DFT results

Task: estimate the r2SCAN+rVV10 result for Ag1 F4 Nb1 O1(100) surface in C2.
Answer: ionization potential 8.00 eV

Q: What does VASP (PBEsol) give for magnesium-doped GaN containing 26 mol% AlN, with a dopant concentration of 10^15 cm⁻³, after growth in 10^0 bar of hydrogen at 800 °C and anion share 1 followed by annealing at 800 °C (remark: hydrogen from H2 or its compound with the anion, whichever gives it the lower chemical potential)?
A: The acceptor level is 0.227 eV.

Q: What does r²SCAN give for the (100) surface of SrRhGe3 in I4mm?
A: The surface energy is 0.89 J/m2.

Task: estimate the VASP (PBE, initial state) result for H3CO–Si–CH2–Si(O)(O)–Br dimers at +1% strain.
Answer: O 1s shift -0.39 eV and Si 2p shift of the right atom 1.67 eV

Q: What does HSE (32% exact exchange) with Kumagai-Oba charge correction give for tin in +1.5%-strained Al39Ga9N48?
A: The (+/−) depth is 0.678 eV, the correlation energy U is -0.207 eV and the optical ionisation energy is 2.06 eV.

Task: estimate the DFT code (PBEsol) result for SiO2: α-quartz with 1 O and 3 H added, and 1 Si removed, structure 5003ff.
Answer: energy from the start -0.32 eV

Task: estimate the r²SCAN result for O6 Re1 U1 in Pnma.
Answer: largest atomic moment 0.80 μB, magnetisation 0.00 T and lead of parallel spins over the best other order -1 meV per magnetic atom

Q: What does r2SCAN+D4 give for AuOF in P212121?
A: The density is 9.31 g/cm³ and the energy above competing phases is 69 meV/atom.

Task: estimate the the study of a defect (r2SCAN, against HSE06's band edges) result for the Al(Ti) defect in N2 O1 Ti2 in Iba2.
Answer: defect's formation energy in mid-gap, under the growth that favours it 1.47 eV

Q: What does HSE give for Ba2BiNbO6 in Fm-3m?
A: The calculated least direct gap is 3.25 eV.
Experimentally, Ba2BiNbO6 (double perovskite, R-3) has a smallest direct gap of 3.24 eV (film, UV-vis transmission and reflection).

Task: estimate the r²SCAN result for B1 C1 Gd1 in P-6m2.
Answer: density 9.14 g/cm³, energy above competing phases 237 meV/atom, cohesive energy 6.24 eV/atom and states at Fermi level 0.10 per eV per atom

Task: estimate the r2SCAN+rVV10 result for NiAs-type PdSb.
Answer: density 9.31 g/cm³, energy above competing phases -28 meV/atom, cohesive energy 4.05 eV/atom and states at Fermi level 0.40 per eV per atom
Measurements on it find a density of 9.41 g/cm³ (sudburyite, calculated from X-ray cell).

Q: What does r2SCAN+U, scaled to measurement give for nordenskiöldine (CaSn(BO3)2)?
A: The energy of Mn²⁺'s emission from r2SCAN+U is 2.30 eV.

Q: What does GGA-PBE give for the (100) surface of PdTl2 in I4/mcm?
A: The work function is 3.55 eV.

Task: estimate the DD-RSH-CAM with spin-orbit coupling result for ordered CsI0.25Cl0.75 in Im-3m.
Answer: calculated excess of the least direct gap over the band gap by DD-RSH-CAM 0.00 eV

Q: What does GGA-PBEsol give for In1 Ni4 Tm2 Zn1 in Pmm2?
A: The formation energy is -0.47 eV/atom.